Computed values

Ga3PAsSb in P3m1, on the lattice of In3PAsSb by DFT-PBE (remark: doubtful: the k-mesh, or the interpolation on it, may be too coarse) → shear modulus (VRH average) 19.28 GPa, VRH Young's modulus 41.35 GPa, C11 40.81 GPa, C12 9.43 GPa, Poisson's ratio (Voigt–Reuss–Hill average) 0.072, polycrystalline P-wave velocity 3.261 km s⁻¹
BaSrZr2O6 in Amm2 by rigid-ion Morse (force field) (remark: doubtful) → shear modulus (VRH average) 101.7 GPa, VRH Young's modulus 256.8 GPa, Poisson's ratio (Voigt–Reuss–Hill average) 0.263, polycrystalline P-wave velocity 7.428 km s⁻¹, transverse acoustic velocity v_T in polycrystalline form 4.210 km s⁻¹, Debye characteristic temperature from elastic data 570.6 K
LiYTe2 in R-3m by DFT-PBEsol → shear modulus (VRH average) 22.34 GPa, VRH Young's modulus 55.73 GPa, C11 74.60 GPa, C12 20.84 GPa, C13 21.26 GPa
CdCuSb in F-43m by PET-OMat-S (machine-learned potential) → shear modulus (VRH average) 26.24 GPa, VRH Young's modulus 70.00 GPa, C11 103.0 GPa, C12 53.82 GPa, C44 27.42 GPa, Poisson's ratio (Voigt–Reuss–Hill average) 0.334
cubic boron phosphide by rev-vdW-DF2 → shear modulus (VRH average) 162.5 GPa, VRH Young's modulus 366.6 GPa, C11 340.9 GPa, C12 75.84 GPa, C44 186.3 GPa [experiment: shear modulus 136 GPa, Young's modulus 362 GPa (polycrystal, nanoindentation), C11 315 GPa (zincblende), C12 83 GPa (single crystal, picosecond interferometry at room temperature), C44 160 GPa (293 K)]
Pb3SnTi2O9 in P4mm by SevenNet-l3i5 (machine-learned potential) → shear modulus (VRH average) 19.76 GPa, VRH Young's modulus 53.85 GPa, C11 169.7 GPa, C12 85.36 GPa, C13 47.87 GPa, C33 47.74 GPa
Ag4TeO5 in P-1 by SevenNet-l3i5 (machine-learned potential) → shear modulus (VRH average) 14.65 GPa, VRH Young's modulus 40.17 GPa, Poisson's ratio (Voigt–Reuss–Hill average) 0.371, polycrystalline P-wave velocity 3.170 km s⁻¹, transverse acoustic velocity v_T in polycrystalline form 1.436 km s⁻¹, Debye characteristic temperature from elastic data 195.7 K
Bi5AsSe3Te3 in P3m1 by SevenNet-0+D3(BJ) (machine-learned potential) → shear modulus (VRH average) 11.21 GPa, VRH Young's modulus 31.18 GPa, C11 69.52 GPa, C12 35.30 GPa, C13 40.14 GPa, C33 58.49 GPa
Sn5Ge2Si5 in P3m1 by PET-OMat-S (machine-learned potential) → shear modulus (VRH average) 21.12 GPa, VRH Young's modulus 55.49 GPa, C11 76.35 GPa, C12 23.83 GPa, C13 42.11 GPa, C33 84.89 GPa
zinc-blende SnGe by DFT-PBEsol → shear modulus (VRH average) 31.15 GPa, VRH Young's modulus 78.20 GPa, C11 83.06 GPa, C12 38.32 GPa, C44 38.89 GPa
Nb3Fe3Ga2C2 in P-4m2 by MACE-MPA-0 (machine-learned potential) → shear modulus (VRH average) 70.86 GPa, VRH Young's modulus 189.2 GPa, C11 321.1 GPa, C12 116.1 GPa, C13 131.1 GPa, C33 326.0 GPa
PbSi4CGe4 in R3m by PET-MAD-S 1.6 (machine-learned potential) → shear modulus (VRH average) 22.07 GPa, VRH Young's modulus 60.15 GPa, C11 102.9 GPa, C12 46.33 GPa, C13 63.62 GPa, C33 108.3 GPa